## IrRhNi2Al4 (P4/mmm), (110) surface, 4.1 Å film
HSE06 hybrid DFT results
work function φ: 4.89 eV

## Ca3Al2P4 (#15), substitutional Pb impurity at the Al site, sublattice concentration 1/8
DFT (PBEsol) results
M_tot per cell: 0.978 μB
max. atomic spin moment ms: 0.103 μB

## Ta4Pt (#87)
HSE06 hybrid DFT results
D(E) averaged from about 0.4 eV below to about 0.4 eV above EF: 0.576 states/eV per atom

## (100)-oriented CaMgCu surface (#129), film 12.7 angstroms in thickness
DFT (PBEsol) results
surface energy: 0.82 J m-2

## In3AlSb4 (#2), neutral H at an interstitial site, periodic cell with 32 atoms
vdW-DF3-opt2 results
D(E) averaged from about 0.4 eV below to about 0.4 eV above EF: 0.545 states/eV per atom

## double perovskite Ba2ScTaO6 (Fm-3m)
G0W0+BSE results
binding energy of the first direct exciton: 0.479 eV
refractive index n at 589 nm with electron-hole interaction: 2.255

## Fe4CoAl2 (#166)
HISS results
D(E) averaged from about 0.2 eV below to about 0.2 eV above EF: 0.318 states/eV per atom
electron spin polarization in an energy window around EF: -31.07 %
max. atomic spin moment ms: 3.030 μB

## Pb4Sn3Se7 (#12), substitutional Sb impurity at the Pb site (site 2 of 2), sublattice concentration 1/12
HSE06 hybrid DFT results
remark: doubtful: the cells may differ in a second way, such as a distortion that only some of them made, so their differences needn't come from the stated change
calculated maximum gap around the Fermi energy: 0.365 eV

## AlB2-type yttrium diboride, substitutional Ta impurity at the Y site, sublattice concentration 1/8
DFT (PBEsol) results
D(E) averaged from about 0.4 eV below to about 0.4 eV above EF: 0.281 states/eV per atom

## Ca2Au6Sb (#164)
SevenNet-l3i5 (machine-learned potential) results
bulk modulus: 72 GPa

## SbSeCl, substitutional I impurity at the Se site in a sheet, sublattice concentration 1/10
HSE06 hybrid DFT results
work function φ: 4.70 eV

## Zr3Co2RhCu3Si6 (#22)
r2SCAN meta-GGA results
formation enthalpy: -0.65 eV/atom

## ScZr2InN (#123), neutral O at an interstitial site, periodic cell with 30 atoms
r2SCAN meta-GGA results
maximum change in position of a host atom: 0.263 Å

## Zn3In2Se6 (P3m1), neutral Se vacancy (next to 4 Zn), 33-atom cell
HSE06+D3(BJ) results
calculated maximum gap around the Fermi energy: 1.186 eV
calculated gap between the highest occupied and lowest unoccupied levels: 0.000 eV

## Hf2Sn2S3Se5 (#156), substitutional Br impurity at the Se site (site 3 of 5), sublattice concentration 1/15
DFT-LDA results
calculated gap between the highest occupied and lowest unoccupied levels: 0.000 eV

## (001)-oriented potassium hexafluoroarsenate surface (#12), film 16.8 angstroms in thickness
HSE06 hybrid DFT results
CBM depth below vacuum: 2.96 eV

## WMn4Al (#216), substitutional Mo impurity at the Mn site, sublattice concentration 1/16
r2SCAN meta-GGA results
remark: doubtful: it includes the strain energy of another functional's geometry
substitution energy: 0.27 eV

## Mg14InGa (P4/mmm), Li substituting for Ga, 1 in 4
r²SCAN+SOC results
remark: doubtful: it includes the strain energy of another functional's geometry
substitution energy: 0.38 eV

## In5Ga3Te8 (I4/mmm), neutral In vacancy (site 1 of 2), 32-atom cell, from the pure elements
MS-B86bl results
remark: doubtful: it includes the strain energy of another functional's geometry
energy of formation: 0.45 eV

## TiCo6Al5 (Cmmm), neutral Al vacancy (site 3 of 3), 36-atom cell, from the pure elements
MACE-MPA-0 (machine-learned potential) results
energy of formation: 3.04 eV

## TiAs (P213), (001) surface, 12.5 Å film
r²SCAN+SOC results
calculated bandgap energy: 0.00 eV
experiment: bulk TiAs (P63/mmc): band gap 0 eV (metallic, no gap)

## (100)-oriented HfTi4MoN6 surface (#12), film 9.1 angstroms in thickness
DFT (PBEsol) results
surface energy: 2.68 J m-2

## La3Pd2Au3 (#63)
DFT-LDA results
D(E) averaged from about 0.4 eV below to about 0.4 eV above EF: 0.560 states/eV per atom

## Pt4CuGa (#12)
r2SCAN meta-GGA results
D(E) averaged from about 0.2 eV below to about 0.2 eV above EF: 0.445 states/eV per atom

## Ag4Cu5 (P-1)
DFT (PBEsol) results
formation enthalpy: 0.10 eV/atom

## TaMnIr2 (#123), substitutional Au impurity at the Ir site, sublattice concentration 1/16
r2SCAN meta-GGA results
lattice parameter a: 4.037 Å
c-axis lattice parameter: 3.673 Å
⟨dNN⟩ (dopant site, 12-fold coordination): 2.801 Å
lattice volume change on a per-atom basis: 0.365 %

## CuAu2Te4 (C2/m), (110) surface, 7.9 Å film
AM05 results
surface energy: 0.42 J m-2

## HfPt6Ga (#123)
DFT (PBEsol) results
V/N: 15.3 Å^3/atom

## (001)-oriented Pd4As surface (#114), film 5.7 angstroms in thickness
r2SCAN meta-GGA results
surface energy: 1.51 J m-2

## (11-20)-oriented InAl3PAs3 surface (#160), film 6.1 angstroms in thickness
DFT-LDA results
ionization potential (IP): 5.47 eV

## CsKI2O6 (#6)
DFT (PBEsol) results
static relative permittivity: 10.4

## Ba2PtNi (#160), neutral H at an interstitial site, 28-atom host supercell, chemical potentials taken from the elemental phases
DFT-LDA results
remark: doubtful: it includes the strain energy of another functional's geometry
energy of formation: -0.63 eV